According to MEAM (force field), alpha-zirconium has a mean atomic volume of 23 Å^3/atom. Experiment gives it a volume of 23.28 Å³/atom (diffraction).
According to r2SCAN meta-GGA, perovskite potassium tantalate (+2% (001) biaxial strain) has a mean atomic volume of 13 Å^3/atom. In experiments on unstrained KTaO3 (Pm-3m), the volume is 12.69 Å³/atom (298 K, diffraction).
According to GGA-PBEsol, stishovite (silica) (P42/mnm) has a mean atomic volume of 8 Å^3/atom. Measurements on it find a volume of 7.79 Å³/atom (diffraction).
According to GGA-PBEsol, tetragonal Ta3Ru2Al (P4/mmm) has a mean atomic volume of 16 Å^3/atom.
At the GGA-PBE level, CoAgAl3 (P3m1) shows a mean atomic volume of 16 Å^3/atom.
At the GGA-PBE level, WTiC2 (P-4m2) shows a mean atomic volume of 13 Å^3/atom.
According to GGA-PBE, rhombohedral Ge2STe (R-3m) has a mean atomic volume of 24 Å^3/atom.
According to GGA-PBEsol, rock-salt calcium sulfide (under an applied pressure of 3 GPa) has a mean atomic volume of 21 Å^3/atom. In the lab, CaS (Fm-3m) at ambient pressure shows a volume of 23.03 Å³/atom (diffraction).
At the PET-OMAD-S (machine-learned potential) level, defect chalcopyrite zinc gallium telluride shows a mean atomic volume of 30 Å^3/atom.
At the GGA-PBE level, cubic K3AgCl4 (Pm-3m) shows a mean atomic volume of 29 Å^3/atom.
At the r2SCAN meta-GGA level, 3R-CaSi2 (R-3m) (at 1 GPa) shows a mean atomic volume of 22 Å^3/atom. In the lab, CaSi2 (P-3m1) at ambient pressure shows a volume of 22.25 Å³/atom (diffraction).
According to GGA-PBEsol, trigonal NbMo2 (P-3m1) has a mean atomic volume of 16 Å^3/atom.